Computed values

Calculations on HfMoTa2Si4 [Pmmm] with DFT-r2SCAN yield a volume of 15.7 Å³/atom.
Calculations on ScV2Si4 [I4/mmm] (at 8 GPa) with TM yield a volume of 13.0 Å³/atom.
With DFT-PBEsol, we obtain for MoCuCo [P2$_1$/m] a volume of 12.1 Å³/atom.
Calculations on Ni$_2$PtAl$_3$ [Cmmm] with DFT-r2SCAN yield a volume of 12.7 Å³/atom.
With DFT-HSE06, we obtain for SrCaNi$_4$F$_{12}$ [C2/m] a volume of 13.5 Å³/atom.
With DFT-PBEsol, we obtain for Zn$_4$NiAuGa$_2$ [P4/mmm] a volume of 14.7 Å³/atom.
Calculations on NbMoAl$_6$ [P4/mmm] with DFT-r2SCAN yield a volume of 15.3 Å³/atom.
Calculations on TaReTe4 [Pmma] with r2SCAN+rVV10 yield a volume of 26.3 Å³/atom.
With HSE03+SOC, we obtain for BaIn$_6$Sn$_2$ [P4/mmm] a volume of 29.9 Å³/atom.
With PET-MAD-S 1.6 (machine-learned potential), we obtain for K$_3$CuS$_2$ [I4$_1$/amd] a volume of 28.5 Å³/atom.
Calculations on SrMgLi2Ga2 [P-3m1, no. 164] with PET-OMat-S (machine-learned potential) yield a volume of 22.7 Å³/atom.
With HSE06+D3, we obtain for C$_6$H$_8$N$_{10}$O$_{10}$ [P-1] (at 1.5 GPa) a volume of 9.4 Å³/atom. When C6H8N10O10 (P-1) at ambient pressure is measured, the volume is 10.11 Å³/atom (173 K, diffraction).